Within PET-OMat-S (machine-learned potential), the ordered Ga0.5Al0.5(100) surface [Aem2] (13.7-Å-thick slab) is found to have an E_surf of 0.61 J/m^2.
MoSeTe [R3m] was studied in PBE+D3(BJ), where its mean atomic volume equals 21.8 Å³/atom.
The (11-20) surface of Nb3W2Mo [P3m1] (6.8 Å film) was studied in PBE, where its work function Φ equals 4.59 eV.
ordered Si0.25Ge0.75O2 [P-4m2] was studied in PBEsol, where its computed electronic band gap equals 3.47 eV.
Within HSEsol, CSiO4 [I41md] is found to have a computed widest DOS gap near the Fermi level E_F of 6.983 eV and a computed ε(lowest unoccupied) − ε(highest occupied) of 6.983 eV.
Within revPBE, a sheet of NbMoS4 [Cm] (2 layers) is found to have an average DOS within approximately ±0.2 eV of the Fermi level of 0.520 states/eV per atom.
Within rev-vdW-DF2, the (100) surface of TiGaSb [Fdd2] (3.9 Å film) (remark: doubtful: it includes the strain energy of another functional's geometry) is found to have an E_surf of 1.21 J/m^2.
Within r2SCAN, Mo2Si3C5 [Imm2] is found to have an E_f of 0.26 eV atom⁻¹.
Within r2SCAN, the TiAl2(001) surface [Cmcm] (9.4-Å-thick slab) (remark: doubtful: it includes the strain energy of another functional's geometry) is found to have an E_surf of 1.83 J/m^2.
AlGa5As6 [Cm] was studied in PBE, where its computed widest DOS gap near the Fermi level E_F equals 0.385 eV and its computed ε(lowest unoccupied) − ε(highest occupied) equals 0.385 eV.
Cobalt on the copper site (CoCu) in pyrite-type copper disulfide (1/8 substitution) was studied in LDA, where its average DOS within approximately ±0.4 eV of the Fermi level equals 0.472 states/eV per atom.
Within PBEsol+D3, the (010) surface of In2Al2PAs3 [Cm] (6.1 Å film) is found to have an ionisation energy of 5.15 eV.
Sr2Sc2CAs2 [P-6m2] was studied in PBEsol, where its a-axis length equals 4.008 Å and its c-axis lattice parameter equals 12.47 Å.
Experiment gives Ni (Fm-3m) an ordered moment of 0.62 μB (for Ni, neutron scattering). Ni [Fm-3m] was studied in PBE, where its average DOS within approximately ±0.4 eV of the Fermi level equals 1.485 states/eV per atom, its spin polarization near E_F equals -66.82 % and its maximum site-projected spin moment equals 0.665 μB.
Within revPBE, rock salt hafnium nitride [Fm-3m] is found to have an average DOS within approximately ±0.2 eV of the Fermi level of 0.314 states/eV per atom and an average v_F of 10.58 10⁵ m/s.
Cr12CdHgGe2 [Fm-3] was studied in PET-OMat-S (machine-learned potential), where its transverse wave speed c_T in a polycrystalline solid equals 2.966 km s⁻¹ and its θ_D from elastic constants equals 421.3 K.
The (100) surface of Cr2AsSb [Pmn21] (7.3 Å film) was studied in PBEsol, where its mean nearest-neighbour distance equals 2.494 Å, its film thickness t from the outermost nuclear positions equals 6.301 Å and its smallest interatomic separation equals 2.448 Å.
In the lab, bulk AgBiS2 (alloy, Fm-3m) shows a band gap of 0.98 eV (295 K, UV-Vis-NIR absorption). the silver bismuth sulfide(11-20) surface [R-3m] (8.0-Å-thick slab) was studied in HSE06@PBE, where its computed electronic band gap equals 1.46 eV.
sodium tetrachlorobismuthate [C2/m] was studied in HSEsol, where its computed min. direct gap equals 3.648 eV.
the Zr4CN(100) surface [Cmmm] (7.6-Å-thick slab) was studied in PBEsol, where its average DOS within approximately ±0.2 eV of the Fermi level equals 0.763 states/eV per atom.
Experiment gives In0.5Ga0.5P (phase not stated) a band gap of 1.83 eV (p-type). Within PBEsol, the ordered In0.5Ga0.5P(100) surface [Pmn2_1] (6.0-Å-thick slab) is found to have a computed electronic band gap of 0.60 eV.
Within LAK, gallium on the zinc site (GaZn) in ordered Mg0.75Zn0.25O [P2/m] (1/4 substitution) (remark: doubtful: it includes the strain energy of another functional's geometry) is found to have a ΔE_sub of 2.08 eV.
Within PBEsol, the ordered In0.5Ga0.5Bi(001) surface [P-4m2] (14.3-Å-thick slab) (remark: doubtful) is found to have an average DOS within approximately ±0.2 eV of the Fermi level of 0.284 states/eV per atom.
Bismuth on the lead site (BiPb) (site 3 of 3) in Pb3ZrTi2O9 [P4mm] (1/6 substitution) was studied in vdW-DF-cx (remark: doubtful), where its net magnetic moment of the simulation cell (spin only) equals 0.153 μB and its maximum site-projected spin moment equals 0.083 μB.